Calculated properties

According to PBEsol, LiMgYAg (I-4m2, tetragonal) (3 + 3 superlattice) has a volume of 21.1 Å³ per atom.
When HfRh (Pm-3m) is measured, the volume is 16.80 Å³/atom (diffraction). At the LDA level, B2 HfRh shows a volume of 16.5 Å³ per atom.
According to MACE-MPA-0 (machine-learned potential), Sr2Y2CuAgSeSTe4 (Amm2, orthorhombic) (1 + 1 superlattice) has a volume of 28.1 Å³ per atom.
At the PET-OMat-S (machine-learned potential) level, Zr8Rh2FeNi (P422, tetragonal) (1 + 1 superlattice) shows a volume of 19.4 Å³ per atom.
According to PET-OMat-S (machine-learned potential), YInN (P3m1, trigonal) (4 + 4 superlattice) has a volume of 19.1 Å³ per atom.
In experiments on Ti (P63/mmc), the volume is 17.66 Å³/atom (diffraction). According to PET-MAD-S 1.6 (machine-learned potential), hcp titanium has a volume of 17.4 Å³ per atom.
At the r2SCAN level, TaVSi4 (P4/nmm, tetragonal) (2 + 2 superlattice) shows a volume of 13.6 Å³ per atom.
At the SG4 level, LaScZr2P4 (P21/m, monoclinic) (2 + 2 superlattice) shows a volume of 19.8 Å³ per atom.
According to PBEsol, NbVRe2B4 (Amm2) has a volume of 9.9 Å³ per atom.
As measured, InS (Pnnm) has a volume of 23.29 Å³/atom (diffraction). According to PBEsol, indium monosulfide (Fm-3m, cubic) has a volume of 21.8 Å³ per atom.
At the r2SCAN level, ordered Al0.5In0.5Se (Pmmm, orthorhombic) (3 + 3 superlattice) shows a volume of 24.0 Å³ per atom.
At the MACE-MPA-0 (machine-learned potential) level, Zr4Co3Ga (P4/mmm, tetragonal) shows a volume of 17.0 Å³ per atom.
Experimentally, HfGa2 (I41/amd) has a volume of 17.36 Å³/atom (diffraction). According to r2SCAN, HfGa2 (P6/mmm) has a volume of 17.1 Å³ per atom.
At the r2SCAN level, CaZnBiH (P3m1, trigonal) shows a volume of 20.7 Å³ per atom.
At the PET-OMat-S+D3(BJ) (machine-learned potential) level, SiGeS2Se2 (C2/m, monoclinic) (2 + 2 superlattice) shows a volume of 26.4 Å³ per atom.
According to r2SCAN, Y2InGaC2O2 (P3m1, trigonal) (2 + 2 superlattice) has a volume of 14.7 Å³ per atom.